## Cd4ZnTe5 in No. 44
HSE06@PBE results
computed direct gap Eg,dir: 1.325 eV
measured: Cd4ZnTe5 (alloy, F-43m): band gap 1.57 eV (300 K, optical transmission cut-on)

## In2PSb in No. 156
PBEsol results
remark: without LO-TO splitting
highest Γ-point phonon frequency: 295 cm^-1

## CaMnSSe in No. 8
PBEsol results
total magnetic moment per atom: 0.0 μ_B/atom

## PbSiSb2 in R3m, at 4 GPa
LDA results
volume per atom: 27 Å^3/atom

## SrAg4PbO4 in C2, +1.5% biaxial strain in the (010) plane
HSE06 results
computed direct gap Eg,dir: 3.044 eV

## PbGe3 in No. 187
MACE-MPA-0 (machine-learned potential) results
elastic modulus C44: 11.24 GPa
Poisson's ratio (Voigt–Reuss–Hill average): 0.338
longitudinal sound speed in the polycrystalline material: 3.332 km s⁻¹
S-wave velocity of the polycrystalline material: 1.651 km s⁻¹
θD from elastic constants: 182.1 K

## ZrTi3Nb2N6 in No. 123
r²SCAN results
volume per atom: 10 Å^3/atom

## InAlO3 in R3c, -0.75% uniaxial strain along [1-100]
PBEsol results
average transverse strain: 0.227 %